{"compound": "C22H10Cl4N2", "space_group": "P-1", "system": "at 3 GPa", "method": "BEEF-vdW", "electron effective mass m* [m0]": 1.75}
{"compound": "AtBr2Cl", "space_group": "Cmc21", "method": "HISS+SOC", "calculated bandgap [eV]": 2.54}
{"compound": "SnZnAs2", "space_group": "Cm", "lab value": "SnZnAs2 (I-42d): density 5.53 g/cm³ (298 K, pycnometry)", "method": "r2SCAN", "D_calc [g/cm^3]": 5.476, "mean nearest-neighbor separation [Å]": 2.509, "lattice constant a [Å]": 7.193, "unit cell dimension b [Å]": 4.152, "lattice parameter c [Å]": 7.192, "lattice angle β of the conventional cell [°]": 109.5}
{"compound": "Ni2PdCo3", "space_group": "P3m1", "method": "PBEsol", "magnetization M [μB/atom]": 1.10}
{"compound": "Ti2MgN", "space_group": "C2/m", "system": "fixed MgZr2N cell", "method": "HSE06", "density of states within about 0.2 eV of the Fermi energy [states/eV per atom]": 0.539, "Fermi-surface average of vF [10⁵ m/s]": 4.335}
{"compound": "cubic Hf3N4", "space_group": "I-43d", "system": "+1.5% biaxial strain in the (110) plane", "lab value": "unstrained Hf3N4 (I-43d): band gap 1.8 eV (at an unstated temperature, by x-ray absorption and emission)", "method": "HSE06", "calculated min. direct gap [eV]": 1.897, "strain energy per atom [meV atom⁻¹]": 6.020, "mean in-plane stress σ∥ (positive = tensile) [GPa]": 5.685}
{"compound": "PbMgBa6O2", "space_group": "Fm-3m", "system": "under biaxial strain of -1% in the (001) plane", "method": "LDA", "density of states within about 0.2 eV of the Fermi energy [states/eV per atom]": 0.950, "strain energy per atom [meV atom⁻¹]": 1.276, "mean in-plane stress σ∥ (positive = tensile) [GPa]": -0.705}
{"compound": "Ir6AgPt", "space_group": "P4/mmm", "method": "PBEsol", "cell volume per atom [Å³/atom]": 14.4}
{"compound": "Bi2Ti3HfP2", "space_group": "P3m1", "method": "r²SCAN+rVV10", "power reflection coefficient at 589 nm [%]": 46.17, "refractive index at a wavelength of 589 nm": 3.316, "Im(ñ) at 589 nm": 2.452, "refractive index at a wavelength of 193 nm": 1.573, "Im(ñ) at 193 nm": 2.261}
{"compound": "CrTi3Ge4", "space_group": "R-3m", "method": "PBEsol", "magnetization M [μB/atom]": 0.25}
{"compound": "NiV", "space_group": "P4/mmm", "method": "HSE06", "elastic stiffness c13 [GPa]": 149.2, "elastic stiffness c33 [GPa]": 392.6, "elastic stiffness c44 [GPa]": 133.1, "Poisson's ratio νH in the Hill approximation": 0.322, "polycrystalline longitudinal sound velocity [km s⁻¹]": 6.661, "polycrystalline transverse sound velocity [km s⁻¹]": 3.413}
{"compound": "Co7Ti", "space_group": "P-6m2", "system": "under biaxial strain of -0.75% in the (0001) plane", "method": "r2SCAN", "remark": "doubtful", "cell volume per atom [Å³/atom]": 11.0}
{"compound": "hexagonal WSi2", "space_group": "P6222", "system": "-1% strain applied along the [0001] axis", "method": "vdW-DF3-opt1", "strain energy per atom [meV atom⁻¹]": 1.559, "uniaxial stress (tension positive) [GPa]": -3.516}
{"compound": "Sn4Mn", "space_group": "Fmmm", "method": "PBEsol+DMFT", "max. long-lived d moment (PM state) [μ_B]": 2.491, "largest equal-time local magnetic moment of any d shell [μ_B]": 2.875}
{"compound": "ZnPb3Se3Te", "space_group": "Pm", "method": "HSE06", "calculated bandgap [eV]": 1.38}
{"compound": "PtNiMg4Ba2", "space_group": "Pm", "method": "r2SCAN", "ΔHf [eV per atom]": -0.33}
{"compound": "Cu2AgI4", "space_group": "P-42m", "system": "under 1 GPa pressure", "method": "MACE-MPA-0 (machine-learned potential)", "cell volume per atom [Å³/atom]": 32.1}
{"compound": "Mn4P3", "space_group": "C2/m", "system": "at 9 GPa", "method": "PBEsol", "cell volume per atom [Å³/atom]": 10.8}
{"compound": "Al2Ti6O", "space_group": "P-3m1", "method": "HSE06", "calculated bandgap [eV]": 0.00}
{"compound": "NiGdGe", "space_group": "P63/mmc", "method": "PET-OMat-S (machine-learned potential)", "remark": "doubtful: it relaxed to a cell whose proportions differ from the given one's by over 8%", "elastic stiffness c44 [GPa]": 38.91, "Poisson's ratio νH in the Hill approximation": 0.350, "polycrystalline longitudinal sound velocity [km s⁻¹]": 3.756, "polycrystalline transverse sound velocity [km s⁻¹]": 1.806, "elastic-constant Debye temperature TD [K]": 226.0}
{"compound": "Ni5Li", "space_group": "P-62m", "method": "MACE-MPA-0 (machine-learned potential)", "incompressibility [GPa]": 144}
{"compound": "ZnCuPdLa", "space_group": "R3m", "method": "HISS+SOC", "cell volume per atom [Å³/atom]": 20.5}
{"compound": "GaHgSbTe", "space_group": "R3m", "method": "SG4", "shear modulus (VRH average) [GPa]": 20.58, "Young's modulus (Voigt–Reuss–Hill average) [GPa]": 53.76, "elastic stiffness c11 [GPa]": 73.82, "elastic stiffness c12 [GPa]": 29.97, "elastic stiffness c13 [GPa]": 29.83, "elastic stiffness c33 [GPa]": 91.09}
{"compound": "Cd2Pd", "space_group": "C2/m", "method": "MACE-MPA-0 (machine-learned potential)", "ΔHf [eV per atom]": -0.28}
{"compound": "ZnPbS2", "space_group": "P4/mmm", "method": "MACE-MPA-0 (machine-learned potential)", "ΔHf [eV per atom]": -0.31}
{"compound": "GaRhLa", "space_group": "P-62m", "method": "MACE-MPA-0 (machine-learned potential)", "incompressibility [GPa]": 83}
{"compound": "V2TaC2", "space_group": "Cmc21", "method": "SevenNet-l3i5 (machine-learned potential)", "ΔHf [eV per atom]": -0.49}
{"compound": "FeMn3Ti4", "space_group": "I4/mmm", "method": "PBEsol", "cell volume per atom [Å³/atom]": 12.6}
{"compound": "TiZrSi2", "space_group": "Pmm2", "method": "r2SCAN", "cell volume per atom [Å³/atom]": 16.5}
{"compound": "SrCa4MgO6", "space_group": "C2/m", "method": "HSE06", "lattice constant a [Å]": 5.846, "unit cell dimension b [Å]": 10.20, "lattice parameter c [Å]": 5.821, "D_calc [g/cm^3]": 3.720, "mean nearest-neighbor separation [Å]": 2.310, "lattice angle β of the conventional cell [°]": 108.7}
{"compound": "NiCo4Fe", "space_group": "P6/mmm", "method": "PET-OMat-S (machine-learned potential)", "remark": "without LO-TO splitting", "highest phonon wavenumber at q = 0 (without LO–TO splitting) [1/cm]": 293}
{"compound": "In6Zr", "space_group": "Fm-3m", "method": "LDA", "incompressibility [GPa]": 67}